compound	space group	system	functional	remark	result	measured
ordered Mg0.25Cd0.75O	Cm	(010) face, 8.9 Å film	DFT-LDA	doubtful: it includes the strain energy of another functional's geometry	surface energy 1.04 J/m2	-
2H-molybdenum ditelluride	P63/mmc	sheet, 3 layers	GLLB-SC	-	theoretical band gap 1.33 eV	MoTe2 (P63/mmc): optical gap 1.1 eV (nanostructure, 1 layer, absorption spectrum)
Ca4Hf3ZrTe12	P-1	-	PET-MAD-S 1.6 (machine-learned potential)	-	volume per atom 31.1 Å³ per atom	-
Mo2WS5Se	P3m1	Al_W, 1 in 4	PBE+D3(BJ)	-	unit cell dimension a 3.198 angstrom; c-axis lattice parameter 17.94 angstrom; mean dopant–neighbour distance over the 6 closest atoms 2.398 angstrom; relative change in volume per atom 0.267 %	-
TaNbO5 (tantalum niobium oxide)	Pmc21	-	vdW-DF2	-	volume per atom 17.6 Å³ per atom	-
W2MoS3Se3	Cm	sheet, 2 layers	r²SCAN+D3(BJ)	-	cleavage energy Ecl 0.46 J/m2	-
Sc2SeTe2	R-3m	-	DFT-LDA	-	N(E) within ~0.2 eV of EF 0.129 states/eV per atom	-
ordered TiSi0.5Ge0.5	C2/m	(010) face, 3.6 Å film	revPBE	-	N(E) within ~0.2 eV of EF 1.303 states/eV per atom	-
Nb2ZrTiO8 (niobium zirconium titanium oxide)	I4/mmm	-	WC	doubtful: it includes the strain energy of another functional's geometry	energy of mixing ΔE_mix (reference states: NbZrO4 and NbTiO4, both in space group P4/mmm) 2.955 meV atom⁻¹	-
Fe5PtNi4	Pmmm	(110) surface, 8.4 Å film	r2SCAN meta-GGA	doubtful: it includes the strain energy of another functional's geometry	surface energy 2.16 J/m2	-
bcc iron	Im-3m	Ni_Fe, 1 in 32	DFT (PBEsol)	-	N(E) within ~0.4 eV of EF 0.975 states/eV per atom; spin polarization near EF 22.89 %; highest spin magnetic moment among all atomic sites 2.201 μ_B	-
Al2NP	P3m1	(11-20) face, 7.0 Å film	DFT (PBE)	-	surface energy 0.35 J/m2	-